Simulation summary

With RPBE, we obtain for Ga [Cmce] a min. optical phonon freq. at Γ (imag. as negative) of 90.63 cm⁻¹.
With hybrid DFT (HSE06), we obtain for MoWS₂Se₂ [No. 156] a calculated Eg of 1.2 eV. In the lab, MoWS2Se2 (alloy, P63/mmc) shows an optical gap of 1.74 eV (nanostructure, UV-Vis absorbance).
Calculations on Cs2AuGaCl6 [Fm-3m] with DFT (PBE) yield an E_f of -1.3 eV/atom.
With DFT (PBEsol), we obtain for NdMg [No. 123] a magnetic moment per atom of 0.0 μ_B/atom.
With DFT (r2SCAN), we obtain for Cu2AsBr [P3m1] a DOS near EF (about ±0.2 eV) of 0.291 states/eV per atom and an average vF of 5.862 10⁵ m/s.
With DFT (PBE), we obtain for SnCaO₃ [No. 148] (at 12 GPa) a calculated Eg of 3.6 eV. Experimentally, SnCaO3 (R-3) at ambient pressure has a band gap of 4.4 eV (powder, optical absorption).
With r2SCANh, we obtain for SnTiBa₂O₆ [No. 225] a calculated smallest valence-to-conduction band gap at the same k-point of 4.335 eV.
With DFT (r2SCAN), we obtain for orthorhombic Mo₂C (+3% biaxial strain in the (001) plane, other dimensions held) a DOS near EF (about ±0.4 eV) of 0.590 states/eV per atom.
Calculations on ScPb2BiO6 [Fm-3m] with DFT (PBE) yield a volume per atom of 15 Å³ per atom.
With DFT (PBEsol), we obtain for ZnMgSSe [No. 156] a volume per atom of 22 Å³ per atom.
Calculations on an ultrathin sheet of Sc₂Ge₂Se₅ (+2% biaxial strain in its plane) with r2SCAN+rVV10 yield an electron affinity χ of 5.0 eV.
With RPBE, we obtain for HfPbO₂S [No. 123] an E_f of -1.9 eV/atom.
With DFT (r2SCAN), we obtain for SnSi₂Ge₃ [No. 119] a volume per atom of 24 Å³ per atom.
Calculations on Pb2BiTaO6 [Amm2] (+1% biaxial strain in the (001) plane) with MACE-MPA-0 (machine-learned potential) yield a volume per atom of 18 Å³ per atom.
With SCAN, we obtain for CaHI [No. 194] a volume per atom of 22 Å³ per atom. In experiments on CaHI (P4/nmm), the volume is 24.70 Å³/atom (diffraction).
Calculations on Al₂GaInN₄ [No. 8] (-1.6% biaxial strain in the (001) plane) with DFT (PBE) yield a volume per atom of 12 Å³ per atom.
Calculations on Al₃P₂As [No. 156] (-1.6% biaxial strain in the (0001) plane) with MACE-MPA-0 (machine-learned potential) yield a strain energy of 6.510 meV per atom and a mean biaxial stress (tension positive) of -3.078 GPa.
Calculations on TiZrH₂ [No. 47] (-1% biaxial strain in the (010) plane) with DFT (PBE) yield a DOS near EF (about ±0.2 eV) of 0.600 states/eV per atom, an average vF of 2.806 10⁵ m/s, a strain energy of 1.653 meV per atom and a mean biaxial stress (tension positive) of -2.145 GPa.
With MACE-MPA-0+D3(BJ) (machine-learned potential), we obtain for AlOCl [No. 59] (+1% uniaxial strain along [100]) a strain energy of 0.842 meV per atom and an applied uniaxial stress (σ > 0 for tension) of 1.728 GPa.
Calculations on CaFe4Sb12 [Im-3] (on the lattice of SrFe4Sb12) with DFT (PBE) yield a maximum site-projected spin moment of 0.611 μB.
With MS2, we obtain for Al₄PAs₃ [No. 38] a calculated Eg of 1.7 eV.
Calculations on TiHfO₄ [No. 18] (+1.5% shear strain between [100] and [010]) with hybrid DFT (HSE06) yield a calculated Eg of 4.3 eV. Experiment gives TiHfO4 (orthorhombic, Pbcn) an optical gap of 3.42 eV (film, annealed, indirect allowed transition, XPS Hf:Ti 0.38:0.62, optical absorption).
Calculations on WTiLi₂O₆ [No. 123] with DFT (r2SCAN) (remark: doubtful) yield a hole conductivity effective mass (directional harmonic mean) of 1.445 m0.
Calculations on Si₃Ge₃N₈ [No. 6] (+0.5% biaxial strain in the (001) plane) with DFT (PBE) yield a longest Ge–neighbour distance in the first coordination sphere of 1.873 Å and a strain along the (001) plane normal of -0.365 %.